HfCu [No. 221]; PET-OMAD-S (machine-learned potential); elastic Debye temperature: 212.7 K
Al2GaN3 [P3m1]; DFT-r2SCAN; elastic Debye temperature: 812.3 K
open-framework Si (Si24); PET-OMAD-S (machine-learned potential); elastic Debye temperature: 532.6 K; vs lab value: Si (Fd-3m): Debye temperature 640 K
anatase HfO2 [I41/amd]; MACE-MPA-0+D3(BJ) (machine-learned potential); elastic Debye temperature: 325.8 K; vs lab value: HfO2 (P21/c): Debye temperature 484 K (polycrystal, from elastic constants, from sonic-resonance elastic moduli)
GeSi3 [No. 156]; DFT (LDA); elastic Debye temperature: 536.0 K
B2Al3AsSb4 [Imm2]; MACE-MPA-0 (machine-learned potential); elastic Debye temperature: 258.4 K
In4P2NSb [Cm]; PET-MAD-S 1.6 (machine-learned potential); elastic Debye temperature: 266.3 K
BeCd2Se2Te [No. 156]; DFT-PBE; elastic Debye temperature: 211.7 K
L21 VMn2Si; DFT-PBEsol; elastic Debye temperature: 662.3 K
bcc Fe [No. 229]; DFT (LDA); elastic Debye temperature: 556.4 K; vs lab value: Debye temperature 467 K (α, bcc)
SrBaTi2O6 [No. 225]; DFT-PBE; elastic Debye temperature: 628.1 K
HgZnS2 [No. 186]; DFT-PBEsol; elastic Debye temperature: 228.3 K
Al2PSb [No. 115]; DFT-PBEsol; elastic Debye temperature: 365.7 K
face-centered cubic Ni; DFT-PBE; elastic Debye temperature: 482.9 K; vs lab value: Debye temperature 456 K (bulk)
BaBe3O4 [No. 190]; DFT-r2SCAN; elastic Debye temperature: 647.6 K
Sn2CGe [No. 115]; optB88-vdW; elastic Debye temperature: 296.9 K
GeSi7 [No. 6]; PET-OMat-S (machine-learned potential); elastic Debye temperature: 563.9 K
In4BAlAs5P [No. 8]; PET-OMat-S (machine-learned potential); elastic Debye temperature: 281.2 K
Co [No. 225]; DFT-PBEsol; elastic Debye temperature: 528.5 K; vs lab value: Debye temperature 410 K (cubic)
HgPbSe2 [P4/mmm]; vdW-DF2; elastic Debye temperature: 158.2 K
WC-type TaC [No. 187]; DFT-PBE; elastic Debye temperature: 461.9 K; vs lab value: TaC (Fm-3m): Debye temperature 573 K (from elastic constants, per gram-atom of alloy)
In2AlN3 [No. 71]; DFT-r2SCAN; elastic Debye temperature: 607.4 K
Pb2Pd [No. 139]; PBE+D3(BJ); elastic Debye temperature: 123.9 K; vs lab value: Pb2Pd (I4/mcm): Debye temperature 152 K (calorimetric, low-temperature specific heat)
HfZrN2 [P4/mmm]; DFT-PBE; elastic Debye temperature: 559.0 K